First-principles data

## B2NP in P3m1, +1% uniaxial strain along [1-100]
DFT (PBEsol) results
cell length a: 2.896 angstrom
lattice constant c: 4.849 angstrom
crystallographic density Dx: 3.159 g/cm3
mean nearest-neighbor separation: 1.689 angstrom
shortest bond length from P to its first coordination sphere: 1.847 angstrom
longest P bond length in the first coordination shell: 1.973 angstrom

## L12 ScGa3 in Pm-3m
DFT (PBE) results
cell length a: 4.126 angstrom
crystallographic density Dx: 6.006 g/cm3
mean nearest-neighbor separation: 2.918 angstrom
expt.: a = 4.095 Å (diffraction)

## monoclinic ZnAl6SnN8 in Pm, ε_[010] = -4.5%, uniaxial
DFT (PBE) results
cell length a: 5.205 angstrom
lattice parameter b: 6.086 angstrom
lattice constant c: 5.614 angstrom
crystallographic density Dx: 4.277 g/cm3
mean nearest-neighbor separation: 1.896 angstrom
shortest bond length from Al to its first coordination sphere: 1.851 angstrom

## hexagonal tin dioxide in P6222, under an applied pressure of 6 GPa
DFT (PBE) results
cell length a: 5.262 angstrom
crystallographic density Dx: 4.284 g/cm3
mean nearest-neighbor separation: 1.936 angstrom
average distance from the Sn site to its 4 nearest neighbors: 1.936 angstrom
expt.: SnO2 (cassiterite, P42/mnm) at ambient pressure: density 6.99 g/cm³ (gem-quality mineral)

## hexagonal vanadium nitride in P63mc, under an applied pressure of 8 GPa
DFT (PBE) results
cell length a: 2.959 angstrom
lattice constant c: 5.458 angstrom
crystallographic density Dx: 5.212 g/cm3
mean nearest-neighbor separation: 1.848 angstrom
average distance from the V site to its 4 nearest neighbors: 1.904 angstrom
expt.: VN (phase not stated) at ambient pressure: density 6.13 g/cm³ (cubic)

## trigonal Mg2CdZnO4 in P3m1
DFT-LDA results
cell length a: 3.286 angstrom
lattice constant c: 10.67 angstrom
crystallographic density Dx: 4.833 g/cm3
mean nearest-neighbor separation: 1.971 angstrom
shortest bond length from Zn to its first coordination sphere: 1.938 angstrom
longest Zn bond length in the first coordination shell: 1.987 angstrom

## Li2Mg3As2Se in P4/mmm
DFT (PBE) results
cell length a: 3.904 angstrom
lattice constant c: 9.950 angstrom
crystallographic density Dx: 3.455 g/cm3
mean nearest-neighbor separation: 2.682 angstrom

## monoclinic TiPtNi2Si4 in Pm, under an applied pressure of 5 GPa
DFT-LDA results
cell length a: 5.572 angstrom
lattice parameter b: 2.971 angstrom
lattice constant c: 6.231 angstrom
crystallographic density Dx: 7.610 g/cm3
mean nearest-neighbor separation: 2.348 angstrom
shortest bond length from Pt to its first coordination sphere: 2.439 angstrom

## trigonal CdZn3S3Se in P3m1
DFT (PBEsol) results
cell length a: 3.909 angstrom
lattice constant c: 12.90 angstrom
crystallographic density Dx: 4.706 g/cm3
mean nearest-neighbor separation: 2.351 angstrom

## orthorhombic Pb2SbTaO6 in Amm2
DFT (PBEsol) results
cell length a: 8.132 angstrom
lattice parameter b: 6.181 angstrom
lattice constant c: 6.118 angstrom
crystallographic density Dx: 8.780 g/cm3
mean nearest-neighbor separation: 2.064 angstrom

## tetragonal BaFe2B2O6 in I4/mcm
PBE+U results
cell length a: 9.412 angstrom
lattice constant c: 7.310 angstrom

## hexagonal SiSn in P63mc
DFT (PBEsol) results
cell length a: 4.233 angstrom
lattice constant c: 13.87 angstrom
crystallographic density Dx: 4.530 g/cm3
mean nearest-neighbor separation: 2.592 angstrom